Calculated properties

r2SCAN meta-GGA predicts that Si substituting for Fe in rhombohedral BiFeO3 (R3c) (1 in 6) has a total spin moment per cell of 4 Bohr magnetons and a maximum local spin moment of 3.882 Bohr magnetons.
r2SCAN meta-GGA predicts that barium palladium aluminum arsenide (Ba2Pd6AlAs) (R-3m, #166) has an electronic density of states near the Fermi level (within about 0.4 eV) of 0.355 states/eV per atom.
HISS predicts that TlSe-type indium monotelluride (remark: doubtful) has a calculated largest gap near EF of 0.401 eV and a calculated E_LUMO − E_HOMO of 0.401 eV. Experiment gives InTe (I4/mcm) a band gap of 0.22 eV (polycrystal, optical absorption).
r2SCAN meta-GGA predicts that a (0001) film of Au2Ag3 (about 12 Å thick ({111} on the underlying cubic axes), with Pd for the outermost Ag) has an electronic density of states near the Fermi level (within about 0.2 eV) of 0.523 states/eV per atom.
r2SCAN+SOC gives the neutral point defect Sn_{Ca} (site 1 of 2) in calcium tin bismuth oxide (Ca2SnBiO6) (R3, #146) (30-atom cell, from the pure elements) a ΔEf of 1.49 eV.
optB88-vdW gives SrGeN2 (P21/c, #14) a conduction-band effective mass of 0.31 mₑ.
r2SCAN+D3(BJ) gives magnesium manganese oxide (MgMn2O8) (P-3m1, #164) a ΔEf of -1.51 eV/atom.
DFT (PBEsol) predicts that the (001) face of barium cobalt nitride (Ba2CoN2) (I4/mmm, #139) (6.3 Å film) has an electronic density of states near the Fermi level (within about 0.2 eV) of 0.458 states/eV per atom, a degree of spin polarisation around EF of 88.22 %, a maximum local spin moment of 0.812 Bohr magnetons, a magnetocrystalline anisotropy K per atom (K > 0 for an easy axis) of -0.013 meV/atom, a MCA energy per film area (positive: easy axis, negative: easy plane) of -0.063 mJ/m² and an atomic orbital magnetic moment (most magnetic element) of -0.002 Bohr magnetons.
PET-OMat-S (machine-learned potential) predicts that TiCuGa intermetallic (P-62m, #189) has a bulk elastic modulus of 123 GPa.
PET-MAD-S 1.6 (machine-learned potential) gives Sr5SnS6 (C2/m) a shear modulus (VRH average) of 34.21 GPa, a Young's modulus (Voigt–Reuss–Hill average) of 84.57 GPa, a highest Γ-point phonon frequency of the simulation cell of 250.7 cm⁻¹, a Voigt-Reuss-Hill Poisson ratio ν_VRH of 0.236, a longitudinal wave velocity of the polycrystalline aggregate of 5.094 km/s and a polycrystalline shear wave velocity of 2.994 km/s.
HSE06 hybrid DFT gives the point defect N_{O} (site 2 of 3) in barium metavanadate (C2/m, #12) (1 in 36) (remark: doubtful: it includes the strain energy of another functional's geometry) a substitution energy of 4.72 eV.
DFT-LDA predicts that Ni2SiO4 (Fd-3m) has a magnetization M of 0.57 μB per atom.